Q: What does HSE06 hybrid DFT give for Y3MoS6 (R-3) (remark: not the ground state)?
A: The magnetic moment is 0.3 Bohr magnetons per atom.

Task: estimate the rev-vdW-DF2 result for trigonal HfVBr6 (P-31m) (up-up-down magnetic order).
Answer: magnetic moment 0.1 Bohr magnetons per atom

Q: What does SCAN give for cubic VNbFe4 (F-43m) (at the lattice parameters of VReFe4) (remark: doubtful: the cells may be in different spin or electronic states, so their differences needn't come from the stated change)?
A: The magnetic moment is 1.5 Bohr magnetons per atom.

Task: estimate the HSE12s result for orthorhombic ScCo2Ga (Cmcm).
Answer: magnetic moment 0.6 Bohr magnetons per atom
When ScCo2Ga (Fm-3m) is measured, the saturation moment per atom is 0.125 μB (at 4.2 or 5 K).

Q: What does rVV10 give for Cu2MnGeS4 (I-42m) (+1% biaxial strain in the (001) plane)?
A: The magnetic moment is 0.6 Bohr magnetons per atom.

Q: What does DFT (PBEsol) give for FeCo3Si2 (C2/m) (at 10 GPa)?
A: The magnetic moment is 0.6 Bohr magnetons per atom.

Task: estimate the HSE06 hybrid DFT result for defect chalcopyrite manganese selenogallate (uniaxial strain ε = +1% along [001]).
Answer: magnetic moment 0.7 Bohr magnetons per atom

Task: estimate the OFR2 result for rhombohedral CoPt2Pd3 (R32).
Answer: magnetic moment 0.7 Bohr magnetons per atom

Task: estimate the r2SCAN+D3(BJ) result for CuSiO3 (Pmma) (remark: not the ground state).
Answer: magnetic moment 0.2 Bohr magnetons per atom

Q: What does PBEsol+U+SOC give for trigonal sodium thiochromite (NaCrS2) (P-3m1)?
A: The magnetic moment is 0.7 Bohr magnetons per atom.

Task: estimate the HSE06 hybrid DFT result for tetragonal Ag2FeCuP2O8 (P-4) (uniaxial strain ε = +3% along [001]) (remark: doubtful: it relaxed to a cell whose proportions differ from the given one's by over 8%).
Answer: magnetic moment 0.4 Bohr magnetons per atom

Task: estimate the HSE12 result for tetragonal UOsGa5 (P4/mmm) ((100)-plane biaxial strain: +3%).
Answer: magnetic moment 0.0 Bohr magnetons per atom

Q: What does r2SCAN-L give for Cu3Au-type VPt3 ((001)-plane biaxial strain: +3%)?
A: The magnetic moment is 0.3 Bohr magnetons per atom.
Experiment gives unstrained VPt3 (Pm-3m) a saturation moment per atom of 0.025 μB (4.2 K, high-field magnetization to 150 kOe).

Task: estimate the AM05 result for tetragonal Sc4CoAg3 (P4/mmm) (uniaxial strain ε = +2.4% along [001]).
Answer: magnetic moment 0.0 Bohr magnetons per atom

Task: estimate the DFT (PBEsol) result for monoclinic MnFe4Pt3 (Pm) ((001)-plane biaxial strain: -1%).
Answer: magnetic moment 0.0 Bohr magnetons per atom

Task: estimate the DFT-LDA result for MgRuO4 (I41/amd).
Answer: magnetic moment 0.0 Bohr magnetons per atom